Simulation summary

formula  symmetry  functional  result  measured
orthorhombic WO$_5$P  Fddd  r²SCAN+U  electron DOS effective mass 2.5 m_0; CB effective density of states at 300 K 9.8e+19 cm^-3; E(next same-spin CB) − E(lowest CB) 0.15 eV; effective mass (holes) 2.6 m_0; m$_{dh}$* 4.6 m_0; VB effective density of states at 300 K 2.5e+20 cm^-3  -
Nd2GeCl2  P-3m1  r²SCAN+rVV10  electron DOS effective mass 0.91 m_0; CB effective density of states at 300 K 2.2e+19 cm^-3; energy separation to the next conduction band 2.40 eV; effective mass (holes) 1.0 m_0; m$_{dh}$* 2.3 m_0; VB effective density of states at 300 K 8.8e+19 cm^-3  -
BaNb2N4  Cc  DFT-r2SCAN  electron DOS effective mass 2.8 m_0; CB effective density of states at 300 K 1.2e+20 cm^-3; energy separation to the next conduction band 0.00 eV; effective mass (holes) 3.6 m_0; m$_{dh}$* 3.7 m_0; VB effective density of states at 300 K 1.8e+20 cm^-3  -
tetragonal Al$_2$BaSe$_4$  I4/m  r²SCAN+rVV10  electron DOS effective mass 0.77 m_0; CB effective density of states at 300 K 1.7e+19 cm^-3; energy separation to the next conduction band 0.75 eV; effective mass (holes) 1.3 m_0; m$_{dh}$* 4.4 m_0; VB effective density of states at 300 K 2.3e+20 cm^-3  -
monoclinic AlCoTeO$_6$  C2/c  r²SCAN+U  electron DOS effective mass 10 m_0; CB effective density of states at 300 K 8.2e+20 cm^-3; E(next same-spin CB) − E(lowest CB) 0.34 eV; effective mass (holes) 3.7 m_0; m$_{dh}$* 5.1 m_0; VB effective density of states at 300 K 2.9e+20 cm^-3  -
Cs2BaPuO6  Fm-3m  DFT-r2SCAN  electron DOS effective mass 47 m_0; CB effective density of states at 300 K 8.1e+21 cm^-3; energy separation to the next conduction band 1.05 eV; effective mass (holes) 2.4 m_0; m$_{dh}$* 4.7 m_0; VB effective density of states at 300 K 2.6e+20 cm^-3  -
hexagonal GdCl$_3$ (gadolinium trichloride)  P6$_3$/m  DFT-r2SCAN  electron DOS effective mass 29 m_0; CB effective density of states at 300 K 3.8e+21 cm^-3; E(next same-spin CB) − E(lowest CB) 0.00 eV; spin splitting between the conduction band edges 1.06 eV; effective mass (holes) 2.7 m_0; m$_{dh}$* 5.3 m_0  -
monoclinic C$_{12}$H$_7$N$_3$OS  Cc  r²SCAN+rVV10  electron DOS effective mass 6.5 m_0; CB effective density of states at 300 K 4.2e+20 cm^-3; energy separation to the next conduction band 0.02 eV; effective mass (holes) 7.2 m_0; m$_{dh}$* 5.0 m_0; VB effective density of states at 300 K 2.8e+20 cm^-3  -
AgAsTeO6  P-31c  DFT-r2SCAN  electron DOS effective mass 0.36 m_0; CB effective density of states at 300 K 5.5e+18 cm^-3; energy separation to the next conduction band 0.85 eV; effective mass (holes) 1.7 m_0; m$_{dh}$* 9.4 m_0; VB effective density of states at 300 K 7.3e+20 cm^-3  -
Cs2CuI2Br4  I4/mmm  r²SCAN+rVV10  electron DOS effective mass 1.4 m_0; CB effective density of states at 300 K 4.3e+19 cm^-3; E(next same-spin CB) − E(lowest CB) 0.00 eV; spin splitting between the conduction band edges 0.02 eV; effective mass (holes) 1.1 m_0; m$_{dh}$* 3.2 m_0  -
rhombohedral EuNaK$_2$Cl$_6$  R$\bar{3}$m  r²SCAN+rVV10  electron DOS effective mass 3.2 m_0; CB effective density of states at 300 K 1.4e+20 cm^-3; E(next same-spin CB) − E(lowest CB) 4.93 eV; spin splitting between the conduction band edges 4.00 eV; effective mass (holes) 4.3 m_0; m$_{dh}$* 5.5 m_0  -
tetragonal Hg$_2$GeTe$_4$  I$\bar{4}$  r²SCAN+rVV10  electron DOS effective mass 0.071 m_0; CB effective density of states at 300 K 4.7e+17 cm^-3; energy separation to the next conduction band 1.00 eV; effective mass (holes) 0.40 m_0; m$_{dh}$* 0.95 m_0; VB effective density of states at 300 K 2.3e+19 cm^-3  hole mass = 0.21 m_e (polycrystal, 323 K, density-of-states mass from Seebeck and Hall data)
Rb2SnTe5  I4/mcm  r²SCAN+rVV10  electron DOS effective mass 0.53 m_0; CB effective density of states at 300 K 9.7e+18 cm^-3; energy separation to the next conduction band 0.15 eV; effective mass (holes) 0.86 m_0; m$_{dh}$* 1.1 m_0; VB effective density of states at 300 K 3e+19 cm^-3  -
triclinic C$_{10}$H$_{18}$N$_4$O$_6$  P$\bar{1}$  r²SCAN+rVV10  electron DOS effective mass 9.8 m_0; CB effective density of states at 300 K 7.7e+20 cm^-3; energy separation to the next conduction band 0.01 eV; effective mass (holes) 15 m_0; m$_{dh}$* 8.8 m_0; VB effective density of states at 300 K 6.6e+20 cm^-3  -
monoclinic AlCsTe$_2$  C2/c  r²SCAN+rVV10  electron DOS effective mass 1.4 m_0; CB effective density of states at 300 K 4.1e+19 cm^-3; energy separation to the next conduction band 0.60 eV; effective mass (holes) 1.1 m_0; m$_{dh}$* 1.7 m_0; VB effective density of states at 300 K 5.4e+19 cm^-3  -
orthorhombic Dy$_3$O$_4$Br  Cmcm  DFT-r2SCAN  electron DOS effective mass 0.42 m_0; CB effective density of states at 300 K 6.9e+18 cm^-3; energy separation to the next conduction band 0.61 eV; effective mass (holes) 2.4 m_0; m$_{dh}$* 2.5 m_0; VB effective density of states at 300 K 9.7e+19 cm^-3  -